ZrIrNiSn (R3m), +2.4% uniaxial strain along [11-20] by vdW-DF-cx -> N(E) within ~0.2 eV of EF 0.793 states/eV per atom, average Fermi velocity 2.932 10⁵ m/s
ReZrSe4 (Cmmm), lattice parameters set to ReTiSe4 values by DFT-LDA -> N(E) within ~0.2 eV of EF 0.901 states/eV per atom
Co3Ni7 (C2/m) by WC -> N(E) within ~0.2 eV of EF 1.250 states/eV per atom, near-EF spin polarization -75.36 %, maximum atom-resolved spin moment 1.685 μB
Ta2Ru2SiGe (Pm) by HISS -> N(E) within ~0.2 eV of EF 0.405 states/eV per atom
RbKNaAgF6 (F-43m) by r²SCAN -> N(E) within ~0.2 eV of EF 0.916 states/eV per atom
NiAg2Cu5 (Pmmm) by r2SCAN-L -> N(E) within ~0.2 eV of EF 0.358 states/eV per atom
Y3Ir (Cmcm), at 8 GPa by TM -> N(E) within ~0.2 eV of EF 1.038 states/eV per atom
Cr2N (dichromium nitride) (P42/mnm) by WC -> N(E) within ~0.2 eV of EF 1.214 states/eV per atom
PbHg2Se2Te (Immm), lattice parameters set to PbCd2Se2Te values by GGA-PBEsol -> N(E) within ~0.2 eV of EF 0.313 states/eV per atom
Sb3S2 (I4/mmm) by r2SCAN+rVV10 -> N(E) within ~0.2 eV of EF 0.473 states/eV per atom
L12 FePt3 (Pm-3m), -0.8% strain applied along the [111] axis by mBEEF (remark: not the ground state) -> N(E) within ~0.2 eV of EF 0.832 states/eV per atom, average Fermi velocity 4.142 10⁵ m/s, near-EF spin polarization -21.47 %, maximum atom-resolved spin moment 3.488 μB, E_strained − E_unstrained 0.841 meV per atom, uniaxial stress (tension positive) -2.449 GPa [experimental value: unstrained FePt3 (Pm-3m): ordered moment 3.3 μB (for Fe, neutron diffraction)]
Co2Ga2Se5 (P-3m1), at 1.5 GPa by v2-sregTM (remark: doubtful) -> N(E) within ~0.2 eV of EF 0.236 states/eV per atom